First-principles data

According to PBEsol+DMFT at 600 K, paramagnetic, KNiO₂ (#12) (double counting: following, kelvin: 600) has a paramagnetic DFT+DMFT gap of 0.2 eV, a largest long-time local moment (z component, paramagnetic DMFT) of 1.0 μB and a largest single-axis instantaneous local moment from dynamical mean-field theory of 1.37 μB.

At the PBEsol+DMFT at 600 K, paramagnetic level, CrSbS₃ (#62) (double counting: following, kelvin: 600) shows a paramagnetic DFT+DMFT gap of 1.2 eV, a largest long-time local moment (z component, paramagnetic DMFT) of 3.1 μB and a largest single-axis instantaneous local moment from dynamical mean-field theory of 3.32 μB. Measurements on CrSbS3 (Pnma) find a band gap of 0.9 eV (resistivity against temperature).

According to PBEsol+DMFT at 600 K, paramagnetic, Co₂B₂O₅ (#5) (double counting: following, kelvin: 600) has a paramagnetic DFT+DMFT gap of 4.8 eV, a largest long-time local moment (z component, paramagnetic DMFT) of 2.9 μB and a largest single-axis instantaneous local moment from dynamical mean-field theory of 2.90 μB.

According to PBEsol+DMFT at 600 K, paramagnetic, La₂V₂O₃Se₂ (#139) (double counting: following, kelvin: 600) has a paramagnetic DFT+DMFT gap of 1.2 eV, a largest long-time local moment (z component, paramagnetic DMFT) of 2.8 μB and a largest single-axis instantaneous local moment from dynamical mean-field theory of 2.95 μB.

At the PBEsol+DMFT at 600 K, paramagnetic level, MnB2O4 (Ama2) (double counting: following, kelvin: 600) shows a paramagnetic DFT+DMFT gap of 6.0 eV, a largest long-time local moment (z component, paramagnetic DMFT) of 4.9 μB and a largest single-axis instantaneous local moment from dynamical mean-field theory of 4.89 μB.